Computed values

We ran RPBE on CoNi7Si3Ge (Pm) (-1.2% uniaxial strain along [001]) and found that its density of states within about 0.4 eV of the Fermi energy is 0.444 states/eV per atom.
We ran DFT (PBEsol) on Ta4CN (P312) (+1.6% biaxial strain in the (11-20) plane, other dimensions held) and found that its density of states within about 0.4 eV of the Fermi energy is 0.336 states/eV per atom, its energy relative to the unstrained structure is 13.77 meV/atom and its avg. in-plane stress (+ = tension) is 10.13 GPa.
We ran DFT (PBE) on B5AlSb6 (P3m1) and found that its density of states within about 0.4 eV of the Fermi energy is 0.102 states/eV per atom.
When Ga2NAs (Cm) is calculated with r²SCAN+D4, the density of states within about 0.4 eV of the Fermi energy is 0.054 states/eV per atom.
When Au2ZnSiH8 (P3m1) is calculated with PBE+D3(BJ) (remark: doubtful), the density of states within about 0.4 eV of the Fermi energy is 0.145 states/eV per atom.
When WMoGe2Si2 (Cm) (-3% biaxial strain in the (010) plane) is calculated with BLYP, the density of states within about 0.4 eV of the Fermi energy is 0.179 states/eV per atom.
We ran r2SCAN meta-GGA on Ba4Bi3 intermetallic (I-43d) (+1.5% biaxial strain in the (111) plane) (remark: doubtful) and found that its density of states within about 0.4 eV of the Fermi energy is 0.632 states/eV per atom.
We ran DFT-LDA on AgSe (Cccm) and found that its density of states within about 0.4 eV of the Fermi energy is 0.357 states/eV per atom and its total energy with respect to the C2/c structure is 61.55 meV/atom.
We ran DFT (PBE) on MgCuZn4O6 (P3m1) (-1.5% biaxial strain in the (0001) plane) (remark: doubtful) and found that its density of states within about 0.4 eV of the Fermi energy is 0.246 states/eV per atom and its spin polarization near EF is -28.62 %.
We ran BLYP on the vanadium tungsten silicide VW3Si8 (Immm) (remark: doubtful: the average over energy may be far from the value at the Fermi level itself, and can even change the other way) and found that its density of states within about 0.4 eV of the Fermi energy is 0.247 states/eV per atom.
We ran rSCAN on Zr3Cu2Zn (Fd-3m) and found that its density of states within about 0.4 eV of the Fermi energy is 0.985 states/eV per atom.
We ran DFT (PBEsol) on Na2IrO3 (C2/m) (+2.4% uniaxial strain along [010], other dimensions held) and found that its density of states within about 0.4 eV of the Fermi energy is 0.477 states/eV per atom, its spin polarization near EF is -36.09 %, its maximum atom-resolved spin moment is 0.431 Bohr magnetons, its energy relative to the unstrained structure is 3.484 meV/atom and its axial stress under uniaxial loading (tensile positive) is 4.285 GPa. Experiment gives unstrained Na2IrO3 (C2/m) an ordered moment of 0.22 μB (single crystal, for Ir, single-crystal neutron diffraction).
When Ti2TaCo3 (Cm) is calculated with r2SCAN meta-GGA, the density of states within about 0.4 eV of the Fermi energy is 0.879 states/eV per atom.
We ran rev-vdW-DF2 on Ta2W2Se5Te3 (P3m1) (+1.5% biaxial strain in the (0001) plane) (remark: doubtful: the average over energy may be far from the value at the Fermi level itself, and can even change the other way) and found that its density of states within about 0.4 eV of the Fermi energy is 0.396 states/eV per atom.
We ran optB88-vdW on WSTe (Pm) and found that its density of states within about 0.4 eV of the Fermi energy is 0.289 states/eV per atom.
We ran r2SCAN meta-GGA on Cd3MgCo2O6 (P31m) (remark: not the ground state) and found that its density of states within about 0.4 eV of the Fermi energy is 0.351 states/eV per atom, its spin polarization near EF is -95.89 % and its maximum atom-resolved spin moment is 2.427 Bohr magnetons.
When Si3C (P3m1) (at 3 GPa) is calculated with GFN1-xTB (tight binding), the density of states within about 0.4 eV of the Fermi energy is 0.126 states/eV per atom.
We ran r2SCAN meta-GGA on FeIn2S4 (Fd-3m) (no spin) and found that its density of states within about 0.4 eV of the Fermi energy is 0.793 states/eV per atom.
When CaZrRh2In10 intermetallic (Pmmm) (-3.6% uniaxial strain along [001]) is calculated with optB88-vdW, the density of states within about 0.4 eV of the Fermi energy is 0.422 states/eV per atom, the energy relative to the unstrained structure is 8.025 meV/atom and the axial stress under uniaxial loading (tensile positive) is -3.144 GPa.
We ran DFT (PBEsol) on the hafnium tantalum oxide HfTa3O8 (P-4m2) (on the lattice of HfZr3O8) (remark: doubtful) and found that its density of states within about 0.4 eV of the Fermi energy is 0.766 states/eV per atom.
When the hafnium tantalum carbide HfTaC2 (Cm) (-3% biaxial strain in the (001) plane) is calculated with DFT (PBEsol), the density of states within about 0.4 eV of the Fermi energy is 0.253 states/eV per atom.
We ran rSCAN on the zirconium titanium nitride Zr5TiN6 (Pmmm) (-3% biaxial strain in the (001) plane, other dimensions held) and found that its density of states within about 0.4 eV of the Fermi energy is 0.320 states/eV per atom.
We ran PBE+D3(BJ) on WReS2Te2 (Pm) and found that its density of states within about 0.4 eV of the Fermi energy is 0.204 states/eV per atom.
We ran revPBE on W6ZnSiSe6 (P-6) (at 9 GPa) and found that its density of states within about 0.4 eV of the Fermi energy is 0.297 states/eV per atom.